First-principles data

crystal	space group	case	functional	remark	result	experimental value
FeBiO<sub>4</sub>	I4<sub>1</sub>md	double counting: following, bands: pbesol, kelvin: 600, wavelength: 633	PBEsol+DMFT at 600 K with a U on the anions	as a metal, which may be false	band gap in the paramagnetic state (DMFT optics) 0.0 eV; DMFT-calculated reflectivity R at λ = 633 nm 15 %; DMFT absorption coefficient at 633 nm 4.0 per μm; ratio of DMFT to DFT optical spectral weight up to 0.5 eV 17 %; solar absorptivity of the planar metal surface from dynamical mean-field theory 85 %; DMFT-calculated visible light transmission (VLT) through a 10 nm metal layer 84 %	-
TbMn$_{4}$Si$_{2}$	#136	double counting: fixed, bands: r2scan, kelvin: 600, wavelength: 730	r2SCAN+DMFT at 600 K with a fixed double counting	4f levels left out	band gap in the paramagnetic state (DMFT optics) 0.0 eV; DMFT-calculated reflectivity R at λ = 730 nm 58 %; DMFT absorption coefficient at 730 nm 61.4 per μm; ratio of DMFT to DFT optical spectral weight up to 0.5 eV 84 %; solar absorptivity of the planar metal surface from dynamical mean-field theory 43 %; DMFT-calculated visible light transmission (VLT) through a 10 nm metal layer 26 %	-
AlNiO<sub>3</sub>	P-1	double counting: following, bands: r2scan, kelvin: 600, wavelength: 633	r2SCAN+DMFT at 600 K with no U on the anions	as a metal, which may be false	band gap in the paramagnetic state (DMFT optics) 0.0 eV; DMFT-calculated reflectivity R at λ = 633 nm 28 %; DMFT-calculated visible light transmission (VLT) through a 10 nm layer 53.9 %	-
NiBi<sub>2</sub>O<sub>6</sub>	P4<sub>2</sub>/mnm	double counting: following, kelvin: 600, wavelength: 365	r2SCAN+DMFT at 600 K with a U on the anions	as a metal, which may be false	band gap in the paramagnetic state (DMFT optics) 0.0 eV	-
4Ha-NbSe<sub>2</sub>	-	double counting: fixed, kelvin: 600, wavelength: 633	r2SCAN+DMFT at 600 K with no U on the anions and a fixed double counting	-	band gap in the paramagnetic state (DMFT optics) 0.0 eV; DMFT-calculated visible light transmission (VLT) through a 10 nm metal layer 46 %	NbSe2 (P-6m2): band gap 0 eV (a metal, no gap)
FeMnMg	Amm2	double counting: fixed, bands: r2scan, kelvin: 600, wavelength: 5000	r2SCAN+DMFT at 600 K with a fixed double counting	-	band gap in the paramagnetic state (DMFT optics) 0.0 eV; DMFT-calculated reflectivity R at λ = 5000 nm 83 %; DMFT absorption coefficient at 5000 nm 27.0 per μm; ratio of DMFT to DFT optical spectral weight up to 0.5 eV 66 %; flat-surface solar absorptivity calculated by DMFT 36.2 %; DMFT-calculated visible light transmission (VLT) through a 10 nm metal layer 23 %	-
TiZr<sub>2</sub>N<sub>2</sub>	Immm	double counting: following, bands: r2scan, kelvin: 600, wavelength: 633	r2SCAN+DMFT at 600 K with no U on the anions	-	band gap in the paramagnetic state (DMFT optics) 0.0 eV; DMFT-calculated reflectivity R at λ = 633 nm 55 %; DMFT absorption coefficient at 633 nm 64.2 per μm; ratio of DMFT to DFT optical spectral weight up to 0.5 eV 100 %; solar absorptivity of the planar metal surface from dynamical mean-field theory 43 %; DMFT-calculated visible light transmission (VLT) through a 10 nm layer 26.2 %	-
CoFe<sub>6</sub>Si	R-3m	double counting: fixed, bands: r2scan, kelvin: 600, wavelength: 5000	r2SCAN+DMFT at 600 K with a fixed double counting	-	band gap in the paramagnetic state (DMFT optics) 0.0 eV; DMFT-calculated reflectivity R at λ = 5000 nm 85 %; DMFT absorption coefficient at 5000 nm 31.4 per μm; ratio of DMFT to DFT optical spectral weight up to 0.5 eV 58 %; flat-surface solar absorptivity calculated by DMFT 35.1 %; DMFT-calculated visible light transmission (VLT) through a 10 nm metal layer 20 %	-
VO<sub>2</sub>(B)	-	double counting: fixed, bands: r2scan, kelvin: 600, wavelength: 633	r2SCAN+DMFT at 600 K with no U on the anions and a fixed double counting	-	band gap in the paramagnetic state (DMFT optics) 0.0 eV; DMFT-calculated reflectivity R at λ = 633 nm 15 %; DMFT absorption coefficient at 633 nm 13.5 per μm; ratio of DMFT to DFT optical spectral weight up to 0.5 eV 49 %; solar absorptivity of the planar metal surface from dynamical mean-field theory 75 %; DMFT-calculated visible light transmission (VLT) through a 10 nm metal layer 78 %	VO2 (C2/m): band gap 0.6 eV (give or take 0.1, in a phase that strain holds, at an unstated temperature, by infrared spectroscopy and ellipsometry, on a twinned crystal)
AlMn<sub>3</sub>Mg<sub>2</sub>	P6<sub>3</sub>/mmc	double counting: fixed, bands: r2scan, kelvin: 600, wavelength: 5000	r2SCAN+DMFT at 600 K with a fixed double counting	-	band gap in the paramagnetic state (DMFT optics) 0.0 eV; DMFT-calculated reflectivity R at λ = 5000 nm 83 %; DMFT absorption coefficient at 5000 nm 26.4 per μm; ratio of DMFT to DFT optical spectral weight up to 0.5 eV 92 %; flat-surface solar absorptivity calculated by DMFT 38.5 %; DMFT-calculated visible light transmission (VLT) through a 10 nm metal layer 25 %	-
ilmenite-type SnMnO<sub>3</sub>	R-3	u: 10.0, double counting: following, bands: r2scan, kelvin: 600, wavelength: 633	r2SCAN+DMFT at 600 K with U = 10 eV and no U on the anions	-	band gap in the paramagnetic state (DMFT optics) 1.3 eV; DMFT-calculated reflectivity R at λ = 633 nm 13 %; DMFT absorption coefficient at 633 nm 1.0 per μm; photon energy at which an insulator's DMFT absorption coefficient reaches 5 μm⁻¹ 3.1 eV; solar absorptance α<sub>s</sub> of the 200 nm insulating film (DMFT) 18 %	-
Fe<sub>3</sub>MnMg<sub>2</sub>	P6<sub>3</sub>/mmc	double counting: fixed, bands: r2scan, kelvin: 600, wavelength: 5000	r2SCAN+DMFT at 600 K with a fixed double counting	-	band gap in the paramagnetic state (DMFT optics) 0.0 eV; DMFT-calculated reflectivity R at λ = 5000 nm 85 %; DMFT absorption coefficient at 5000 nm 29.7 per μm; ratio of DMFT to DFT optical spectral weight up to 0.5 eV 76 %; flat-surface solar absorptivity calculated by DMFT 36.1 %; DMFT-calculated visible light transmission (VLT) through a 10 nm metal layer 23 %	-
V<sub>2</sub>O<sub>3</sub>	C2/c	double counting: following, bands: r2scan, kelvin: 600, wavelength: 633	r2SCAN+DMFT at 600 K with a U on the anions	as a metal, which may be false	band gap in the paramagnetic state (DMFT optics) 0.0 eV; DMFT-calculated reflectivity R at λ = 633 nm 12 %; DMFT absorption coefficient at 633 nm 11.7 per μm; ratio of DMFT to DFT optical spectral weight up to 0.5 eV 18 %; solar absorptivity of the planar metal surface from dynamical mean-field theory 83 %; DMFT-calculated visible light transmission (VLT) through a 10 nm metal layer 79 %	V2O3 (C2/c): band gap 0.6 eV (at an unstated temperature)
FeMn<sub>2</sub>Si	F-43m	-	r2SCAN+DMFT at 600 K with a fixed double counting	-	band gap in the paramagnetic state (DMFT optics) 0.0 eV; DMFT-calculated reflectivity R at λ = 5000 nm 63 %; flat-surface solar absorptivity calculated by DMFT 36.5 %	-